crystal & space group & case & theory & remark & result & measured \\
\hline
TiSi$_{3}$C$_{4}$ & #25 & -0.5% isotropic strain within the (001) plane & DFT-HSE06 & - & calculated min. direct gap 2.300 eV & - \\
In2GaP3 & I-4m2 & at 4 GPa & DFT-HSE06 & - & calculated min. direct gap 1.920 eV & - \\
germanium disulfide & #152 & -0.75% isotropic strain within the (0001) plane & HISS & - & calculated min. direct gap 3.611 eV; energy difference ΔE with respect to the unstrained lattice 0.574 meV per atom; mean in-plane stress σ$_{∥}$ (positive = tensile) -0.538 GPa & - \\
Li$_{2}$YO$_{6}$I & #148 & P = 12 GPa & mBJ & - & calculated min. direct gap 5.213 eV & - \\
Sc2AlN3 & C2/m & +2.25% shear strain between [010] and [100] & r2SCAN+rVV10 & - & calculated min. direct gap 1.693 eV & - \\
MgCd$_{3}$Se$_{2}$Te$_{2}$ & #35 & - & PBEsol+D3 & - & calculated min. direct gap 1.036 eV & - \\
HfPb2O6 & P-31m & - & DFT-HSE06 & - & calculated min. direct gap 2.586 eV & - \\
1T-tin diselenide & - & P = 2 GPa & r2SCAN+D3(BJ) & - & calculated min. direct gap 1.415 eV & SnSe2 (P-3m1) at ambient pressure: smallest direct gap 1.62 eV (optical measurement) \\
BeCdSeTe & #25 & +1% uniaxial deformation along [001] & DFT-HSE06 & - & calculated min. direct gap 1.801 eV & - \\
Cu$_{6}$SnWSe$_{4}$S$_{4}$ & #44 & +0.8% isotropic strain within the (010) plane & DD-RSH-CAM & - & calculated min. direct gap 1.833 eV & - \\
CaTiV2O8 & I-4m2 & on the lattice of CaZrV2O8 & DD-r2SCANH+SOC & - & calculated min. direct gap 3.360 eV & - \\
Mg4HgTe5 & R3m & - & r2SCAN+D3(BJ)-ATM & - & calculated min. direct gap 1.144 eV & - \\
Heusler TaRu2Al & Fm-3m & - & SCAN & doubtful: the gap is so narrow that the bands may be crossed or inverted & calculated min. direct gap 0.487 eV & - \\
hexagonal InGaO3 & P63/mmc & +2.25% shear strain between [0001] and [11-20] & DFT-HSE06 & - & calculated min. direct gap 3.507 eV & unstrained InGaO3 (β-Ga2O3 type, C2/m): band gap 3.3 eV (approximate) \\
AuAlS$_{2}$ & #84 & - & evGW@r2SCAN & - & calculated min. direct gap 5.283 eV & - \\
Li$_{3}$ClI$_{2}$ & #44 & +1.5% isotropic strain within the (001) plane & AM05 & - & calculated min. direct gap 4.335 eV & - \\
SbNTe & P21/c & +3% biaxial strain in the (001) plane & HSE06+D3(BJ) & - & calculated min. direct gap 1.344 eV; mean in-plane stress σ$_{∥}$ (positive = tensile) 0.205 GPa & - \\
MgAg2SiTe4 & I-42m & -2% biaxial strain in the (100) plane & DFT-HSE06 & - & calculated min. direct gap 1.374 eV; energy difference ΔE with respect to the unstrained lattice 3.484 meV per atom; mean in-plane stress σ$_{∥}$ (positive = tensile) -0.893 GPa & - \\
In$_{3}$Al$_{2}$As$_{3}$Sb$_{2}$ & #160 & -1.5% isotropic strain within the (10-10) plane & HSE12s+SOC & doubtful: the gap is so narrow that the bands may be crossed or inverted & calculated min. direct gap 0.066 eV & - \\
CsZn4BiAs2 & P4/mmm & +1% uniaxial strain parallel to [001] & DFT-HSE06 & doubtful & calculated min. direct gap 0.204 eV & - \\
Mg3HgS4 & P-43m & at 4 GPa & GW (G0W0@PBE) & - & calculated min. direct gap 3.438 eV & - \\
SrAg$_{2}$GeS$_{4}$ & #23 & constrained to the BaAg$_{2}$GeS$_{4}$ lattice & DFT-HSE06 & - & calculated min. direct gap 1.796 eV & - \\
K$_{4}$Cu$_{4}$SeS$_{3}$ & #44 & (010) in-plane biaxial strain of +2.4%, no out-of-plane cell relaxation & DFT (LDA) & - & calculated min. direct gap 0.158 eV & - \\
CsRbCa$_{2}$As$_{2}$ & #99 & - & DFT-PBEsol & - & calculated min. direct gap 1.566 eV & - \\
ordered Sc$_{0.6}$In$_{0.4}$N & #71 & - & DFT-HSE06 & - & calculated min. direct gap 2.304 eV & - \\
ordered Sn$_{0.1}$Si$_{0.3}$Ge$_{0.6}$ & #8 & P = 4 GPa & DD-PBE0 & - & calculated min. direct gap 0.877 eV & - \\
WO3 & Pm-3m & - & DD-PBE0 & - & calculated min. direct gap 2.591 eV & WO3 (P21/c): smallest direct gap 3.5 eV (direct optical gap, photoelectrochemical) \\
KMgSb & P4/nmm & - & DFT-HSE06 & - & calculated min. direct gap 1.863 eV & - \\
Au$_{2}$SiS$_{3}$ & #36 & - & HISS & - & calculated min. direct gap 2.625 eV & - \\
Al$_{3}$NPAs & #44 & -1% isotropic strain within the (001) plane & DFT-r2SCAN & - & calculated min. direct gap 0.713 eV & - \\
3R β-CuCNS & - & - & DFT-HSE06 & - & calculated min. direct gap 3.767 eV & CuCNS (rhombohedral beta-CuCNS, R3m): smallest direct gap 3.84 eV (film, UV-vis absorption) \\
γ-triphosphorus pentanitride & - & P = 4 GPa & DFT-HSE06 & - & calculated min. direct gap 4.866 eV & - \\